Calculated properties

[GGA-PBEsol] tetragonal SrAuSi3 (100) [#107], t_film = 8.8 Å (remark: doubtful): density of states N(E) averaged over approximately EF ± 0.2 eV = 0.285 states/eV per atom
[PET-OMAD-S+D3(BJ) (machine-learned potential)] monoclinic ScBiSb2Te6 [#8], two-dimensional (2D) nanosheet, 1L: energy of cleavage = 0.7 J/m2
[DFT-LDA] GeSiCSn [P3m1], (11-20) surface, 5.6 Å film: density of states N(E) averaged over approximately EF ± 0.2 eV = 0.391 states/eV per atom
[PBE+D3(BJ)] tetragonal SnO: average volume per atom = 17 Å3/atom [lab value: volume 17.46 Å³/atom (diffraction)]